Simulation summary

- Ti8C3N4 in C2/m, #12, neutral V(N) (site 2 of 3), 30 atoms per supercell: HISS density of states within about 0.4 eV of the Fermi level 0.357 states/eV per atom
- intermetallic HfCu3 in Pmmn, #59: r2SCAN meta-GGA volume 13.9 Å³/atom
- wolframite-type scandium orthotantalate, Au(Sc), 1 out of 4: r2SCAN meta-GGA net spin moment of the cell 2 μB, largest spin moment on one atom 0.940 μB
- LaFeCoB2 (lanthanum iron cobalt boride) in I-4m2, #119, (100)-oriented surface, film thickness 7.3 Å: r2SCAN meta-GGA work function 3.85 eV
- orthorhombic platinum monosilicide: r2SCAN meta-GGA density of states within about 0.4 eV of the Fermi level 0.236 states/eV per atom, shear modulus (Hill average) 75.83 GPa, Young's modulus (Hill average) 200.6 GPa, Poisson's ratio (Hill average) 0.323, longitudinal speed of sound in a polycrystal 4.857 km/s, transverse speed of sound in a polycrystal 2.484 km/s
- hexagonal-diamond germanium: TASK electron effective mass 0.12 m_e [experiment: Ge (Fd-3m): electron mass 0.082 m_e (light electrons (smaller of two masses))]
- C54 RuAl2: HSEsol theoretical widest gap near the Fermi level 0.599 eV, theoretical gap between filled and empty levels 0.599 eV [experiment: band gap 0.3 eV (polycrystal, 95% dense, Arrhenius fit of resistivity above 500 K)]
- Rh2Pt4In5Sn3 in Pm: vdW-DF2 density of states within about 0.4 eV of the Fermi level 0.460 states/eV per atom